Computed values

NaLiN (I4/mmm) by r2SCAN+rVV10 → largest atomic moment 0.27 μB, magnetisation 0.10 T, size of the spin polarisation at Fermi level 23 %, lead of parallel spins over the best other order 6 meV per magnetic atom
manganese iron fluoride MnFe4F15 (C2) by r2SCAN+U → largest atomic moment 4.08 μB, magnetisation 0.00 T, lead of parallel spins over the best other order -106 meV per magnetic atom
cesium iron selenide CsFeSe2 (Immm) by r2SCAN+rVV10 → largest atomic moment 3.33 μB, magnetisation 0.00 T, lead of parallel spins over the best other order -541 meV per magnetic atom
copper(I) ferrite (CuFeO2) (Pna21) by r2SCAN+rVV10 → largest atomic moment 3.46 μB, magnetisation 0.00 T, lead of parallel spins over the best other order -277 meV per magnetic atom [measured: CuFeO2 (delafossite, rhombohedral, R-3m): saturation moment per atom 1.25 μB (powder, in a saturating field, 8 K, pulsed-field magnetization); CuFeO2 (R-3m): ordered moment 4.4 μB (for Fe, by neutron diffraction)]
Th3P4-type U3Sb4 by r2SCAN → largest atomic moment 2.46 μB, magnetisation 0.14 T, size of the spin polarisation at Fermi level 5 %, lead of parallel spins over the best other order -25 meV per magnetic atom [measured: ordered moment 2.36 μB (Th3P4 type, for U, U5-6 sites, net moment along [001]), saturation moment per atom 0.669 μB (Th3P4 type)]
potassium iron oxide K2FeO3 (C2/c) by r2SCAN+U → largest atomic moment 3.12 μB, magnetisation 0.00 T, lead of parallel spins over the best other order -62 meV per magnetic atom
K6MnTe4 (P63mc) by r2SCAN+rVV10 → largest atomic moment 4.40 μB, magnetisation 0.00 T, lead of parallel spins over the best other order -2 meV per magnetic atom
GdYB4C4 (P4/m) by r2SCAN → largest atomic moment 6.99 μB, magnetisation 0.80 T, size of the spin polarisation at Fermi level 2 %, lead of parallel spins over the best other order 4 meV per magnetic atom